Q: What does r2SCAN give for triclinic KMg2FeAlSi3O12 (P1) (remark: the magnetic order is undecided)?
A: The largest atomic magnetic moment is 3.01 μ_B and the magnetic polarization J is 0.19 T.

Q: What does Boltzmann equation in the hybrid HSE06 give for monoclinic GeSi2O6 (C2) (temperature: 300)?
A: The average κL at 300 K (HSE06, BTE) is 5.22 W/(m K), the smallest eigenvalue of κ_lat (HSE06, phonon BTE, T = 300 K) is 3.92 W/(m K), the ratio of largest to smallest principal lattice thermal conductivity at 300 K from the phonon Boltzmann equation at the HSE06 level is 1.81, the HSE06 average phonon linewidth-to-frequency ratio at 300 K is 2.0 % and the proportion of κ_lat carried by interband phonon tunnelling at 300 K in HSE06 is 5.35 %.

Q: What does r2SCAN give for tetragonal HfPd6Sn (P4/mmm)?
A: The shear modulus is 76 GPa and the E is 199 GPa.

Task: estimate the Meep, on r2SCAN with the gap of HSE06 result for orthorhombic Ca3Zr2O7 (Cmcm).
Answer: metalens zone efficiency at 365 nm 56.3 %

Task: estimate the r2SCAN+rVV10 result for tetragonal Gd2RuPt (P4/mmm).
Answer: density 12.34 g cm⁻³, formation energy ΔEcp relative to the most competing phases -1 meV/atom, cohesive energy Ec 6.09 eV atom⁻¹ and DOS at the Fermi level 0.24 per eV per atom

Q: What does r2SCAN+rVV10 give for alpha-silver antimony sulfide (C2/c)?
A: The volume is 23 Å^3/atom.
In the lab, AgSbS2 (C2/c) shows a volume of 23.17 Å³/atom (diffraction).

Q: What does r2SCAN give for tetragonal ZnNi2O4 (I41/a)?
A: The net spin moment is 0.3 μB per atom.

Q: What does r2SCAN+rVV10 give for a (100)-oriented surface of cubic Cu4TiTe4 (P-43m)?
A: The surface formation energy is 0.5 J m-2.

Task: estimate the r2SCAN result for Zr5Zn4 (I4/mmm).
Answer: shear modulus 50 GPa and E 131 GPa

Q: What does r2SCAN give for trigonal GeSiO4 (P3121)?
A: The density is 3.49 g cm⁻³, the formation energy ΔEcp relative to the most competing phases is 41 meV/atom and the cohesive energy Ec is 5.70 eV atom⁻¹.

Q: What does r2SCAN give for tetragonal AgZn2BO4 (I-42m)?
A: The E_f is -1.6 eV atom⁻¹.

Q: What does r2SCAN give for monoclinic SrCaLaBiO6 (Pc)?
A: The shear modulus is 57 GPa and the E is 147 GPa.

Q: What does Boltzmann equation in r2SCAN+rVV10 give for chalcopyrite magnesium silicon arsenide?
A: The ratio of coherence conductivity κc to total lattice thermal conductivity κL at 300 K (BTE with the r2SCAN functional) is 0.67 %, the κL,max/κL,min at 300 K (r2SCAN, BTE) is 1.01, the smallest principal value of the lattice thermal conductivity tensor at 300 K from the Boltzmann transport equation with r²SCAN is 19.67 W/(m K), the mean fractional phonon linewidth at T = 300 K from r²SCAN Boltzmann transport calculations is 0.54 % and the r²SCAN+rVV10 κl,avg at T = 300 K is 19.7 W/(m K).

Q: What does perturbation theory (r2SCAN) give for CuZn2GaTe4 (I-42m)?
A: The high-frequency dielectric constant used as input to AMSET is 9.4.

Task: estimate the r2SCAN result for pyrochlore gadolinium hafnate.
Answer: volume 13 Å^3/atom

Task: estimate the r2SCAN result for a (11-3)-oriented surface of monoclinic YNi3Si2 (C2/m).
Answer: surface formation energy 1.7 J m-2

Q: What does Boltzmann equation in r2SCAN+rVV10, with Te's mass set to 74.9 give for tetragonal CuGa3As2Te2 (P-4m2) (temperature: 300, grain: 20, mass of: Te, mass: 74.9)?
A: The Tr(κph)/3 at T = 300 K from the phonon Boltzmann equation at the r2SCAN level, with one atomic species assigned a different mass is 15.36 W/(m K), the maximum directional κL at 300 K from the r2SCAN phonon Boltzmann transport equation with one element's mass modified is 16.99 W/(m K), the lowest directional κL at 300 K (r2SCAN, phonon BTE, mass of one element altered) is 12.10 W/(m K), the κ_lat anisotropy ratio (max/min) at 300 K from the r2SCAN phonon BTE with mass substitution on a single element is 1.40, the isotopically pure average lattice thermal conductivity at 300 K (r2SCAN, BTE, one element's mass changed) is 15.60 W/(m K) and the r²SCAN BTE mode-averaged phonon linewidth normalized by frequency at 300 K with mass substitution on one element is 1.04 %.

Task: estimate the r2SCAN+rVV10 result for tetragonal ScTi2Co3 (P4/mmm).
Answer: net spin moment 0.3 μB per atom

Q: What does perturbation theory (r2SCAN) give for monoclinic Cs4P2Se9 (C2/c)?
A: The high-frequency dielectric constant used as input to AMSET is 4.5.

Task: estimate the HSE06+D3 result for orthorhombic Ba5In4Te4S7 (Imm2).
Answer: calculated lowest direct bandgap 2.15 eV, density 5.17 g cm⁻³ and formation energy ΔEcp relative to the most competing phases 2 meV/atom
Experimentally, it has a band gap of 2.13 eV (optical absorption edge).

Task: estimate the r2SCAN+rVV10 result for monoclinic NbNi2Te3 (P21/m).
Answer: volume 23 Å^3/atom

Task: estimate the r2SCAN result for Sr2ZnAl7 (P-4m2).
Answer: net spin moment 0.0 μB per atom

Q: What does r2SCAN, on the structure from r2SCANh give for Ag2BeSiTe4 (I-42m)?
A: The ε∞ (r2SCAN) is 9.32.

Q: What does Boltzmann equation in r2SCAN give for orthorhombic Ca(N3)2 (calcium azide) (Fddd)?
A: The ratio of coherence conductivity κc to total lattice thermal conductivity κL at 300 K (BTE with the r2SCAN functional) is 23.00 %, the κL,max/κL,min at 300 K (r2SCAN, BTE) is 1.63, the smallest principal value of the lattice thermal conductivity tensor at 300 K from the Boltzmann transport equation with r²SCAN is 1.77 W/(m K), the mean fractional phonon linewidth at T = 300 K from r²SCAN Boltzmann transport calculations is 4.60 % and the isotropic average of the lattice thermal conductivity at 300 K at the r2SCAN level is 2.46 W/(m K).

Q: What does r2SCAN give for CaAu2Si2 (I4/mmm)?
A: The density is 8.65 g cm⁻³, the formation energy ΔEcp relative to the most competing phases is -3 meV/atom, the cohesive energy Ec is 4.15 eV atom⁻¹ and the DOS at the Fermi level is 0.25 per eV per atom.

Task: estimate the r2SCAN result for hexagonal CaPd5 (P6/mmm).
Answer: volume 18 Å^3/atom
Experimentally, it has a volume of 16.15 Å³/atom (diffraction).

Q: What does r2SCAN+rVV10 give for the (11-23) surface of CdIn4Sb4Se (R3m)?
A: The surface formation energy is 0.6 J m-2.

Q: What does time-dependent r2SCAN give for MgMnTiS4 (Imma)?
A: The TDDFT principal electron energy-loss peak position is 19.9 eV.

Q: What does Boltzmann equation in r2SCAN+U give for monoclinic MnInTeO6 (Pc)?
A: The relative coherence contribution to the lattice thermal conductivity at 300 K (r2SCAN+U) is 5.3 % and the mode-averaged phonon linewidth normalized by frequency at 300 K in r2SCAN with a Hubbard U correction is 1.6 %.

Q: What does r2SCAN give for monoclinic Sm2Fe5Co12C (C2/m) (remark: 4f moments left out)?
A: The net spin moment is 1.6 μB per atom.

Q: What does r2SCAN give for trigonal Ba6PdPt (P-31c)?
A: The E_f is -0.4 eV atom⁻¹.

Task: estimate the Boltzmann equation in the hybrid HSE06 result for Li2O (Pnma).
Answer: proportion of lattice thermal conductivity due to interband phonon tunnelling at 300 K (Boltzmann transport, HSE06) 31.00 %, ratio of largest to smallest principal lattice thermal conductivity at 300 K from the phonon Boltzmann equation at the HSE06 level 1.16, smallest eigenvalue of κ_lat (HSE06, phonon BTE, T = 300 K) 3.53 W/(m K), average phonon linewidth-to-frequency ratio at 300 K from the Boltzmann transport equation with HSE06 7.50 % and average lattice thermal conductivity at 300 K (HSE06) 3.84 W/(m K)